Calculated properties

orthorhombic CsCuZrS3 (No. 63); HSEsol; calculated band gap 1.47 eV [measured: band gap = 1.42 eV (diffuse reflectance)]
cubic SrF2 (Fm-3m); HSE06; calculated band gap 8.96 eV
P2Se5 (P21/c), on the r2SCAN+rVV10 structure; G0W0@PBE; calculated band gap 2.11 eV
monoclinic niobium pentafluoride (NbF5) (No. 12); BEEF-vdW; calculated band gap 4.83 eV
aluminum antimonide (AlSb), after r2SCAN+rVV10 structural relaxation; TASK; calculated band gap 2.09 eV [measured: band gap = 1.6 eV (sphalerite, 298 K)]
hexagonal sodium antimonide (No. 194); r2SCAN; calculated band gap 1.00 eV [measured: band gap = 1.1 eV (hexagonal, n-type photocathode)]
aragonite (calcium carbonate); HSE06+D3; calculated band gap 6.26 eV
paraelectric SbSI (Pnma), on the r2SCAN+rVV10 structure; G0W0@r2SCAN; calculated band gap 2.50 eV [measured: optical gap = 1.95 eV (paraelectric, 300 K, optical absorption edge)]
delafossite LaCuO2; optB88-vdW; calculated band gap 2.60 eV
PbSiO3 (P2/c); r2SCAN+rVV10, corrected for spin-orbit coupling; calculated band gap 3.20 eV
2D layered perovskite cesium antimony iodide, after r2SCAN+rVV10 structural relaxation; G0W0@r2SCAN; calculated band gap 2.38 eV [measured: band gap = 2.05 eV (layered perovskite)]
chalcopyrite-type zinc germanium phosphide; vdW-DF3-opt2; calculated band gap 1.13 eV [measured: band gap = 2.0 eV (single crystal, absorption edge and electroreflectance)]
monoclinic GdCd4O(BO3)3 (No. 8), at the r²SCAN equilibrium geometry; HLE17; calculated band gap 2.13 eV
cubic perovskite calcium zirconate; HSE06; calculated band gap 4.90 eV
monoclinic NaSbS2 (C2/c); r2SCAN+D4; calculated band gap 1.09 eV [measured: band gap = 1.73 eV (monoclinic, powder, 300 K, UV-Vis diffuse reflectance)]
tetragonal magnesium fluoride; vdW-DF-cx; calculated band gap 7.09 eV [measured: band gap = 12.2 eV]
Fe2B2O5 (P-1); B3LYP; calculated band gap 3.59 eV [measured: band gap = 3.6 eV (absorption edge from diffuse reflectance)]
perovskite neodymium scandate, at the r²SCAN equilibrium geometry; mBJ (remark: 4f levels left out); calculated band gap 5.35 eV [measured: NdScO3 (Pnma): optical gap = 5.52 eV (extrapolated as a direct edge, at an unstated temperature, by spectroscopic ellipsometry, on a film)]
trigonal dichromium nitride (Cr2N) (No. 162); HSE06; calculated band gap 0.00 eV [measured: band gap = 0 eV (metallic, no gap)]
orthorhombic iridium monosilicide; PBE; calculated band gap 0.00 eV
VCl3 (R-3); PBE0; calculated band gap 3.35 eV [measured: VCl3 (R-3): band gap = 2.08 eV (film, 1 layer, 4.3 K, scanning tunnelling spectroscopy)]
orthorhombic Cs2ZnGe3Te8 (No. 19), after r2SCAN+rVV10 structural relaxation; mTASK; calculated band gap 1.28 eV [measured: band gap = 1.07 eV (orthorhombic)]
Eu3In2P4 (Pnnm), on the r2SCAN+rVV10 structure; mBJ; calculated band gap 0.00 eV [measured: band gap = 0.45 eV (orthorhombic, 298 K)]
skutterudite cobalt triantimonide; HSEsol; calculated band gap 0.72 eV [measured: band gap = 0.03 eV (skutterudite, ultraviolet photoemission spectroscopy)]